First-principles data

According to PET-MAD-S 1.6+D3(BJ) (machine-learned potential), the (110) surface of cubic Fr2KYBr6 (space group Fm-3m) (8.2 Å slab) has a γ_surf of 0.20 J m⁻².
At the PBEsol level, a neutral Mo-on-Co antisite (site 1 of 3) in TaMoCo4 (space group C2/m) (36-atom cell) (remark: doubtful: it relaxed to a cell whose proportions differ from the given one's by over 8%) shows an average DOS within approximately ±0.4 eV of the Fermi level of 1.341 states/eV per atom, a total spin magnetic moment of the cell of 0.001 μB and a largest local magnetic moment (spin contribution) of 0.000 μB.
At the r2SCAN level, monoclinic HfZrW2C4 (space group C2/m) shows an average DOS within approximately ±0.2 eV of the Fermi level of 0.276 states/eV per atom.
According to MACE-MPA-0 (machine-learned potential), orthorhombic IrRh2Al4 (space group Cmmm) has a ΔE_f of -0.92 eV/atom.
At the MACE-MPA-0 (machine-learned potential) level, CuAu3In5Sn3 (space group Cm) shows a ΔE_f of -0.16 eV/atom.
According to PBEsol, a neutral arsenic vacancy defect (Vac_As) (site 4 of 5) in tetragonal ordered In0.75Ga0.25As (space group P-4m2) (32 atoms per supercell) (remark: doubtful) has a total spin magnetic moment of the cell of 0.406 μB and a largest local magnetic moment (spin contribution) of 0.036 μB.
According to MACE-MPA-0 (machine-learned potential), orthorhombic In6Ga6As11P (space group Amm2) has a highest Γ-point phonon frequency of the simulation cell of 311.4 1/cm and an energy relative to the composition-weighted average of InGaP2 and InGaAs2 in their Cmmm forms of -0.951 meV/atom.
At the r2SCAN level, the (110) surface of tetragonal Hf3P (space group I-4) (15.0 Å slab) shows a γ_surf of 2.01 J m⁻².
At the r2SCAN level, the (100) surface of monoclinic Ni7In3 (space group C2/m) (19.5 Å slab) shows a mean nearest-neighbour (NN) spacing of 2.547 Å, a film thickness measured between the outermost atomic centers of 18.35 Å and a separation of the closest pair of atoms of 2.467 Å.
At the PET-OMat-S (machine-learned potential) level, monoclinic Hf2Nb2C3 (space group C2/m) shows a Hill-averaged shear modulus G_H of 146.8 GPa, a VRH-averaged elastic modulus E of 357.3 GPa, a ν (Hill average) of 0.217, a longitudinal wave speed c_L in a polycrystal of 6.330 km s⁻¹, an isotropic aggregate V_S of 3.807 km s⁻¹ and a θ_D from the mean sound velocity of 525.8 K.
According to WC, Mg substituting for Sn in Cu4SnSb (space group F-43m) (1 in 4) has an average DOS within approximately ±0.4 eV of the Fermi level of 0.318 states/eV per atom.
At the HSE06+D3(BJ) level, a sheet of V3Te2 (space group I4/mmm) (2 layers) shows a theoretical E_gap of 0.00 eV.
According to HSE06, trigonal ordered ZnSe0.25Te0.75 (space group P3m1) has a theoretical largest E_g near the Fermi energy of 1.637 eV and a theoretical HOMO-LUMO energy gap ΔE_HL of 1.637 eV.
At the r2SCAN level, monoclinic ordered Ta0.25Nb0.75W2 (space group Cm) shows a ΔE_f of -0.07 eV/atom.
According to r2SCAN+D3(BJ), B substituting for C (site 3 of 3) in AgC4N3 (space group Ima2) (1 in 32) has an a-axis lattice constant of 7.872 Å, a b of 9.712 Å, a length of lattice vector c of 6.269 Å, a mean dopant–nearest-neighbour distance of 1.285 Å and a volumetric strain based on volume per atom of -0.191 %.
According to WC, BiGaTeO6 (space group P312) has a theoretical E_gap of 2.26 eV. In the lab, it shows a band gap of 3.49 eV (298 K, UV-vis diffuse reflectance).
According to PBEsol, Pb6SnSe2Te5 (space group I4mm) has a ΔE_f of -0.39 eV/atom.
According to HSE06, orthorhombic Ti4AlCNO (space group Imm2) (remark: doubtful: it includes the strain energy of another functional's geometry) has an energy relative to the composition-weighted average of Ti4AlC2O and Ti4AlN2O in their P-6m2 forms of -30.93 meV/atom.
According to EV93, tetragonal SrY4Rh5 (space group P4/mmm) has a theoretical E_gap of 0.00 eV.
According to MACE-MPA-0 (machine-learned potential), vanadium incorporated on the hafnium sublattice (site 5 of 5) in trigonal ordered HfSe1.4Te0.6 (space group P3m1) (1 out of 15) (remark: doubtful: it includes the strain energy of another functional's geometry) has a substitutional energy of 1.92 eV.
According to PBEsol+D3(BJ), a neutral interstitial argon atom (Ar_i) in triclinic KAuHgS2 (space group P-1) (30-atom supercell, referenced to the pure elements) (remark: doubtful: it includes the strain energy of another functional's geometry) has a formation enthalpy of 1.11 eV.
At the HSE06 level, the (100) surface of Cd2SeTe (space group P4/nmm) (8.3 Å film) shows a theoretical E_gap of 1.71 eV.
According to PBEsol, bismuth incorporated on the antimony sublattice (Bi_Sb) in rhombohedral Mg3Pd4Sb (space group R-3m) (1 out of 4) has an average DOS within approximately ±0.4 eV of the Fermi level of 0.323 states/eV per atom.
According to PBEsol, orthorhombic PbCdSnTe3 (space group Imm2) (remark: without LO-TO splitting) has a highest Γ-point phonon frequency of 117 1/cm.